Computed values

[r2SCAN meta-GGA] hexagonal K2HfTe3 (P63/mcm, #193): electronic permittivity = 8.43
[r2SCAN meta-GGA] anti-Ruddlesden-Popper Sr4P2O (I4/mmm): electronic permittivity = 6.33
[r2SCAN meta-GGA] orthorhombic MnSiP (Aea2, #41): electronic permittivity = 21.71, lowest optical vibration at Γ = 188 cm⁻¹, highest vibration at Γ, with the longitudinal shift = 531 cm⁻¹
[r2SCAN meta-GGA] trigonal Na2ThTi3O9 (P-3c1, #165): electronic permittivity = 5.65, lowest optical vibration = 62 cm⁻¹, highest vibration at Γ, with the longitudinal shift = 845 cm⁻¹, largest principal refractive index = 2.39, largest principal Born charge of Ti = 8.39 e
[r2SCAN meta-GGA] K3V(O2)4 (I-42m): electronic permittivity = 2.85
[r²SCAN+U] monoclinic LiCo3O5 (Cm, #8): electronic permittivity = 6.86, lowest optical vibration = 168 cm⁻¹, highest vibration at Γ, with the longitudinal shift = 740 cm⁻¹, frequency of Li in step with its own copies = 415 cm⁻¹
[r2SCAN meta-GGA] rhombohedral Ge2TeI2 (R-3m, #166): electronic permittivity = 14.05
[r2SCAN meta-GGA] monoclinic LiSc(CN2)2 (C2/m, #12): electronic permittivity = 4.16
[r2SCAN meta-GGA] ZnC2O4 (P21/c): electronic permittivity = 3.04
[r2SCAN meta-GGA] trigonal ordered K0.5Li0.5CaPO4 (P-3, #147): electronic permittivity = 2.73, lowest optical vibration = 112 cm⁻¹, highest vibration at Γ, with the longitudinal shift = 1227 cm⁻¹, polar coupling factor 1/ε∞ − 1/ε0 = 0.260
[r2SCAN meta-GGA] α-NaAsF6: electronic permittivity = 1.85, lowest optical vibration at Γ = 84 cm⁻¹, highest vibration at Γ, with the longitudinal shift = 745 cm⁻¹
[r2SCAN meta-GGA] monoclinic ZnNbVO6 (Cm, #8): electronic permittivity = 5.08
[r2SCAN meta-GGA] orthorhombic Hf2SiO6 (Imm2, #44): electronic permittivity = 4.12, lowest optical vibration at Γ = 106 cm⁻¹, highest vibration at Γ, with the longitudinal shift = 1028 cm⁻¹, mean frequency of the polar vibrations = 258 cm⁻¹
[r2SCAN meta-GGA] trigonal LaYO2Se (P3m1, #156): electronic permittivity = 5.15, lowest optical vibration at Γ = 117 cm⁻¹, highest vibration at Γ, with the longitudinal shift = 553 cm⁻¹
[r2SCAN meta-GGA] NaSnP (P63mc): electronic permittivity = 8.98, lowest optical vibration = 37 cm⁻¹, highest vibration at Γ, with the longitudinal shift = 323 cm⁻¹, frequency of Na in step with its own copies = 129 cm⁻¹
[r2SCAN meta-GGA] GaS (C2/m): electronic permittivity = 6.27 [experiment: GaS (P63/mmc): electronic permittivity = 7.2 (in the basal plane, at 295 K, by far-infrared transmission, on a single crystal)]